Computed values

compound; symmetry; case; measured; method; remark; result
monoclinic ordered AlP0.25As0.75; Pc; -; -; MACE-MPA-0 (machine-learned potential); -; "Hill-averaged shear modulus GH 37.35 GPa; polycrystalline Young's modulus (Hill) 98.13 GPa; highest zone-center phonon frequency of the computed cell 388.0 1/cm; energy relative to the I-42m ordering 2.687 meV per atom"
Ag2Bi2PNCl2; R3m; at 1.5 GPa; -; rVV10; -; "lattice parameter a 4.003 angstrom; c lattice constant 42.34 angstrom; crystal density 6.356 g/cm^3; avg. NN distance rNN 2.476 angstrom; average distance from the Ag site to its 3 nearest neighbors 2.387 angstrom"
tetragonal I1 La1 Na1 P1; P4/mmm; -; -; HSE06; -; theoretical minimum direct band gap 0.709 eV
tetragonal ordered Sc0.5In0.5N; P4/mmm; -; -; PBE; -; electron effective mass m* 0.11 m₀
orthorhombic Ag3 Cu3 Sn2; Pmm2; -; -; PBE; doubtful: it includes the strain energy of another functional's geometry; formation energy per atom 0.10 eV atom⁻¹
cubic Br6 Cs1 Ge1 Na1; F-43m; -; -; PBEsol; doubtful: the gap is so narrow that the bands may be inverted; electron effective mass m* 0.28 m₀
VSnS4; Cmmm; at 0.5 GPa; -; MS2; -; "density of states N(E) averaged over approximately EF ± 0.2 eV 0.251 states/eV per atom; spin polarization P close to the Fermi level 65.79 %; maximum atom-resolved spin moment 1.295 μ_B"
orthorhombic ordered InCl0.5I0.5; Amm2; +1.5% uniaxial strain along [010]; -; rev-vdW-DF2; -; "largest I–ligand distance in the first coordination shell 3.332 angstrom; ⟨ε⊥⟩ -0.574 %"
tetragonal Al1 C2 Ti1; P4/mmm; -; -; PBE; -; "density of states N(E) averaged over approximately EF ± 0.2 eV 0.524 states/eV per atom; average electron speed at the Fermi level 4.259 10⁵ m/s"
wurtzite CdS; P63mc; -; band gap 2.4 eV (bulk); r2SCAN+D3(BJ)-ATM; -; theoretical Eg 1.66 eV
tetragonal F2 O1 Ti1; P4/mmm; at 3 GPa; -; PBEsol; -; hole eff. mass (directional harmonic avg.) 0.520 m₀
dhcp Al; P63/mmc; -; -; PBE; -; density of states N(E) averaged over approximately EF ± 0.2 eV 0.411 states/eV per atom
tetragonal Ba2 O6 P1 Ta1; P4/mmm; -; -; SevenNet-0 (machine-learned potential); doubtful: it relaxed to a cell whose proportions differ from the given one's by over 8%; V/N 14.7 A^3/atom
tetragonal Ga8 Gd1 Ru4; I4/mmm; +3% biaxial strain in the (001) plane; -; LDA (VWN); -; "density of states N(E) averaged over approximately EF ± 0.4 eV 0.823 states/eV per atom; spin polarization P close to the Fermi level -4.82 %; maximum atom-resolved spin moment 6.916 μ_B"
trigonal Ge1 O8 Ti3; P3m1; +2% biaxial strain in the (11-20) plane, other dimensions held; -; optB88-vdW; -; "energy relative to the unstrained structure 11.42 meV per atom; average in-plane stress (tensile positive) 3.732 GPa"
monoclinic ordered GaTe0.375Se0.375S0.25; Pm; -; -; PET-OMAD-S+D3(BJ) (machine-learned potential); -; bulk modulus K 37 GPa
WHfSe4; P-6m2; -; -; PBE+D3(BJ); -; "crystal density 8.574 g/cm^3; avg. NN distance rNN 2.606 angstrom; lattice parameter a 3.452 angstrom; c lattice constant 12.73 angstrom; average distance from the Hf site to its 6 nearest neighbors 2.642 angstrom"
TaNb3C4; Cmmm; on the lattice of TaNb3N4; -; PBE; -; "avg. NN distance rNN 2.206 angstrom; average distance from the C site to its 6 nearest neighbors 2.210 angstrom"
tetragonal ordered Ge0.75Si0.25; P-4m2; +1.5% uniaxial strain along [100], other dimensions held; -; PBE; -; lowest optical phonon frequency at Γ (imaginary shown as negative) 87.00 1/cm
zinc-blende CdTe; -; -1.5% uniaxial strain along [111]; unstrained CdTe (F-43m): volume 34.01 Å³/atom (diffraction); LDA; -; V/N 33.3 A^3/atom
orthorhombic Al1 C2 Mn2; Cmmm; -; -; r2SCAN; -; magnetic moment per atom 0.85 μB/atom
MgAgCdSn; F-43m; -; -; PET-OMAD-S (machine-learned potential); -; formation energy per atom -0.02 eV atom⁻¹
trigonal Cd6 S3 Se2 Te1; P31m; -; -; Stillinger-Weber (force field); -; bulk modulus K 55 GPa
orthorhombic ordered SrHf0.5Ti0.5O3; Amm2; -1% biaxial strain in the (001) plane; -; PBE; -; "largest Hf–ligand distance in the first coordination shell 2.072 angstrom; ε⊥ (normal to the (001) plane) 0.759 %"
monoclinic TaTe2; C2/m; -1.5% biaxial strain in the (001) plane; unstrained TaTe2 (C2/m): volume 26.32 Å³/atom (diffraction); r2SCAN+D3(BJ); -; V/N 25.9 A^3/atom
rhombohedral Fe2 O1 Se1; R-3m; -; -; PBEsol; not the ground state; formation energy per atom -0.35 eV atom⁻¹
orthorhombic Si6 Ta2 V1; C222; -; -; PET-OMAD-S (machine-learned potential); -; "Hill-averaged shear modulus GH 127.8 GPa; polycrystalline Young's modulus (Hill) 309.0 GPa"
BAl2N2As; I-4m2; -; -; PET-OMAD-S (machine-learned potential); -; formation energy per atom -0.46 eV atom⁻¹
monoclinic ordered In0.5Ga0.5AlO3; Cm; -; -; PBE; -; electron effective mass m* 0.27 m₀
trigonal Al1 Ga5 N6; P3m1; -; -; HSE06@PBE; -; theoretical Eg 3.20 eV
rhombohedral ordered Mg0.2Zn0.8S0.8Se0.2; R3m; +4.5% uniaxial strain along [0001]; -; PBE; -; V/N 21.9 A^3/atom
NbRe2; I4/mmm; -; -; optB88-vdW; -; formation energy per atom -0.02 eV atom⁻¹